Simulation summary

According to SevenNet-l3i5+D3(BJ) (machine-learned potential), zinc-blende PbTe [F-43m] has a volume per atom of 47 Å³ per atom. In experiments on PbTe (Fm-3m), the volume is 33.73 Å³/atom (diffraction).
According to r2SCAN meta-GGA, ordered Mg0.2Zn0.8S0.6Te0.4 [I-4m2] has a volume per atom of 24 Å³ per atom.